Simulation summary

compound  space group  case  functional  remark  result  expt.
LiTlZrF6  P312  +3% biaxial strain in the (0001) plane, other dimensions held  AM05  -  energy relative to the unstrained cell 6.388 meV/atom; mean in-plane stress, positive in tension 1.733 GPa  -
Os2Ca2Ge2C  C2/m  under +2.4% shear between [010] and [001]  PBEsol  without LO-TO splitting  highest zone-center phonon 946 cm⁻¹  -
Sr4Te3  R-3m  +2% strain applied along the [11-20] axis  PBEsol  -  energy relative to the unstrained cell 1.707 meV/atom; uniaxial stress, positive in tension 0.689 GPa  -
CaBa2SeO6  Fm-3m  -  PET-OMAD-S (machine-learned potential)  -  shear modulus (Hill average) 71.81 GPa; Young's modulus (Hill average) 179.1 GPa; elastic constant C11 217.9 GPa; elastic constant C12 67.93 GPa; elastic constant C44 69.76 GPa; Poisson's ratio (Hill average) 0.247  -
Au2CdSiS4  I-42m  -  HISS  -  computed band gap 1.70 eV  -
Al2Pt3Ni5  Pm  -  r²SCAN+rVV10  -  density of states within about 0.4 eV of the Fermi level 1.125 states/eV per atom; energy of mixing from Ni4Al and Pt4Al in the I4/m structure -62.71 meV/atom  -
AuLu3O6  P-1  -  HSE12  without LO-TO splitting  highest zone-center phonon 691 cm⁻¹  -
Al3BP4  R3m  -  r²SCAN  -  computed band gap 1.43 eV  -
Cu2SrMg  P63/mmc  -  PBEsol  without LO-TO splitting  highest zone-center phonon 306 cm⁻¹  -
Ti2Sc2O7  C2/m  -  LDA  -  computed band gap 3.67 eV  -
In3BP4  R3m  using the Ga3BP4 cell parameters  HSE06  doubtful  computed smallest direct gap 0.570 eV  -
TaCaN2  R-3m  -  PET-MAD-S 1.6 (machine-learned potential)  -  formation energy -1.46 eV per atom  formation enthalpy -643.7 kJ/mol (powder, high-temperature oxide melt drop solution calorimetry)
ZrZnGa2  P4/mmm  -  r²SCAN+SOC  -  volume 16.5 Å³ per atom  -
CdSiCl6  R-3  -  HSE06  -  electron effective mass 0.48 electron masses  -
Al2GaIn3N6  P3m1  -  M06-SX  -  computed band gap 1.87 eV  -
HgCdS2  I-42d  -  HSE06  without LO-TO splitting  highest zone-center phonon 283 cm⁻¹  -
BaCaPt2O6  Amm2  -  LDA  -  hole mass (harmonic mean over directions) 1.890 m_e  -
Ca2Pt3Cu  R-3m  -  r²SCAN+SOC  -  density of states within about 0.4 eV of the Fermi level 0.484 states/eV per atom  -
PtWTi2  Fm-3m  -  MS-B86bl  -  formation energy -0.58 eV per atom  -
VWNbO9  P3m1  -  HSE06  -  volume 13.9 Å³ per atom  -
Ca2Sb2O7  C2/m  -  HSE06  -  computed band gap 4.32 eV  Ca2Sb2O7 (Imma): band gap 4.02 eV
NaKH4N2  Pm  -  optB88-vdW  -  hole mass (harmonic mean over directions) 1.222 m_e  -
Ga4TeS3H4  P1  -  GLLB-SC  -  hole mass (harmonic mean over directions) 0.335 m_e  -
Sr3BaO4  Pm-3m  -1% biaxial strain parallel to (001)  optB88-vdW  -  computed smallest direct gap 2.426 eV  -